With SevenNet-0 (machine-learned potential), we obtain for tetragonal ZnCaSiTe4 [I-4] a mean atomic volume of 34.2 Å^3/atom. Calculations on KGaSbH [R3m] with DFT (LDA) yield a mean atomic volume of 23.9 Å^3/atom. Calculations on TiIrAl3 [P3m1] with DFT-HSE06 yield a mean atomic volume of 16.7 Å^3/atom. With DFT-r2SCAN, we obtain for Ca2PdIn [Cmmm] a mean atomic volume of 24.8 Å^3/atom. Calculations on monoclinic Ga2Na2OSe3 [C2] with DFT-PBEsol yield a mean atomic volume of 22.1 Å^3/atom. Calculations on orthorhombic InPS4 [I222] with rev-vdW-DF2 yield a mean atomic volume of 25.5 Å^3/atom. Experiment gives InPS4 (I-4) a volume of 23.87 Å³/atom (diffraction). Calculations on monoclinic Co2SbAsS2 [P21] (+2% axial strain in the [001] direction) with DFT-r2SCAN yield a mean atomic volume of 15.7 Å^3/atom. Calculations on orthorhombic SnCuAg2 [Pmmm] with BEEF-vdW yield a mean atomic volume of 18.5 Å^3/atom. With DFT-PBEsol, we obtain for tetragonal ZnPtAgHf [I-4m2] a mean atomic volume of 16.4 Å^3/atom. Calculations on tetragonal Ni8MoCr [P4/m] with PET-OMat-S (machine-learned potential) yield a mean atomic volume of 11.2 Å^3/atom. With r2SCAN+D3(BJ)-ATM, we obtain for rhombohedral VMgN2 [R-3m] a mean atomic volume of 9.0 Å^3/atom. With DFT-r2SCAN, we obtain for alpha-PbO2-type SnO2 [Pbcn] (+0.8% biaxial strain in the (001) plane) a mean atomic volume of 12.0 Å^3/atom. Experiment gives unstrained SnO2 (P42/mnm) a volume of 11.91 Å³/atom (diffraction).